According to r2SCAN+rVV10, GaSb has a volume per atom of 28.5 Å3/atom.
According to DFT (PBE), Ag₃Fe (Pm-3m, cubic) (remark: not the ground state) has a volume per atom of 16.9 Å3/atom.
According to rev-vdW-DF2, B2 TiAl (Pm-3m) has a volume per atom of 15.9 Å3/atom.
According to DFT (PBE), hcp Mg (P63/mmc) (at 4 GPa) has a volume per atom of 20.9 Å3/atom. Measurements on Mg (P63/mmc) at ambient pressure find a volume of 23.24 Å³/atom (diffraction).
At the TPSS level, SnGaCaH (P3m1, trigonal) shows a volume per atom of 20.3 Å3/atom. Measurements on SnGaCaH (P3m1) find a volume of 20.68 Å³/atom (diffraction).
According to DFT (PBE), Cd₂SrSb₂ (P-3m1, trigonal) has a volume per atom of 31.2 Å3/atom. Measurements on Cd2SrSb2 (P-3m1) find a volume of 30.04 Å³/atom (diffraction).
At the DFT-LDA level, zinc-blende CdS (F-43m) (-2.25% biaxial strain in the (111) plane) shows a volume per atom of 23.5 Å3/atom. In experiments on unstrained CdS (F-43m), the volume is 24.81 Å³/atom (diffraction).
According to PET-OMat-S (machine-learned potential), B2 PdCu (Pm-3m, cubic) has a volume per atom of 13.6 Å3/atom. In the lab, it shows a volume of 13.34 Å³/atom (diffraction).
According to DFT (PBEsol), AuIn2 (Fm-3m) has a volume per atom of 23.2 Å3/atom. Measurements on it find a volume of 22.91 Å³/atom (diffraction).
According to DFT (PBE), cristobalite-type GeO₂ (P4₁2₁2, tetragonal) has a volume per atom of 15.7 Å3/atom. Experimentally, GeO2 (P42/mnm) has a volume of 9.23 Å³/atom (diffraction).
At the rSCAN level, K (Im-3m, cubic) shows a volume per atom of 76.9 Å3/atom. As measured, K (Im-3m) has a volume of 71.77 Å³/atom (66 K, diffraction).
At the r2SCAN meta-GGA level, SiGe (Pmma) (-1% biaxial strain in the (001) plane) shows a volume per atom of 21.1 Å3/atom.